Computed values

Ba2TlReO6 (Fm-3m)
functional: SevenNet-0 (machine-learned potential)
cell volume per atom: 17.6 A^3/atom

InLiSe (C2/m), at 4 GPa
functional: DFT (PBE)
cell volume per atom: 24.3 A^3/atom

Pd₃Nb₂S₈ (Pbam, #55), ε_biax = -2.25% in the (001) plane
functional: DFT (PBE)
cell volume per atom: 20.7 A^3/atom

As₃Sb (Pm, #6)
functional: PET-OMAD-S+D3(BJ) (machine-learned potential)
cell volume per atom: 21.9 A^3/atom

SrCdPCl (Pmm2, #25)
functional: PET-OMat-S (machine-learned potential)
cell volume per atom: 27.2 A^3/atom

Zr₂C (R3̄m, #166)
functional: PET-OMat-S (machine-learned potential)
cell volume per atom: 17.3 A^3/atom

ordered PdGe₀.₅Si₀.₅ (Pmma, #51)
functional: DFT (PBE)
cell volume per atom: 15.3 A^3/atom

PtCu4 (R-3m), +1% biaxial strain in the (0001) plane
functional: DFT (PBEsol)
cell volume per atom: 12.5 A^3/atom

CeZr (R3̄m, #166)
functional: DFT (PBE)
cell volume per atom: 25.4 A^3/atom

Co₂NiCu (Pmm2, #25)
functional: r2SCAN meta-GGA
cell volume per atom: 10.9 A^3/atom

In₃Al₃N₅P (P3m1, #156), ε_biax = +2.4% in the (0001) plane
functional: r2SCAN meta-GGA
cell volume per atom: 14.6 A^3/atom

Au₂HgSiTe₄ (I4̄2m, #121)
functional: DFT-LDA
cell volume per atom: 29.6 A^3/atom

AlNbO₄ (P4̄2₁m, #113)
functional: SevenNet-0 (machine-learned potential)
cell volume per atom: 11.1 A^3/atom

Ga₂Al₂N₃As (P3m1, #156)
functional: CHGNet 0.3.0 (machine-learned potential)
remark: doubtful: it relaxed to a cell whose proportions differ from the given one's by over 8%
cell volume per atom: 13.5 A^3/atom

La2ScAlO6 (P4/mmm), at 2 GPa
functional: DFT (PBE)
cell volume per atom: 12.2 A^3/atom

Ge4SSeTe2 (C2/m)
functional: PET-OMAD-S (machine-learned potential)
cell volume per atom: 22.9 A^3/atom

MnCdSeTe (P3m1, #156)
functional: revTPSS
cell volume per atom: 23.7 A^3/atom

Bi (Fm3̄m, #225)
functional: SCAN
cell volume per atom: 30.9 A^3/atom
experiment: Bi (R-3m): volume 34.99 Å³/atom (4 K, diffraction)

InGa3O6 (R3)
functional: DFT (PBE)
cell volume per atom: 10.8 A^3/atom

ordered Hf₀.₂₅Zr₀.₇₅C (P4/mmm, #123), ε_biax = +0.5% in the (001) plane
functional: PET-MAD-S 1.6 (machine-learned potential)
cell volume per atom: 13.1 A^3/atom

Ta3Hf2MnSb2 (Pm)
functional: SevenNet-0 (machine-learned potential)
cell volume per atom: 18.9 A^3/atom

andalusite (Al₂SiO₅), uniaxial strain ∥ [001]: +4.5%
functional: DFT (PBEsol)
cell volume per atom: 11.0 A^3/atom
experiment: unstrained Al2SiO5 (Pnnm): volume 10.71 Å³/atom (295 K, diffraction)

CaF2-type PtAl₂
functional: DFT-LDA
cell volume per atom: 16.8 A^3/atom
experiment: volume 17.20 Å³/atom (diffraction)

gamma-Ni₂SiO₄, ε_biax = +2.4% in the (111) plane
functional: MACE-MPA-0 (machine-learned potential)
cell volume per atom: 9.9 A^3/atom
experiment: unstrained Ni2SiO4 (Fd-3m): volume 9.30 Å³/atom (293 K, diffraction)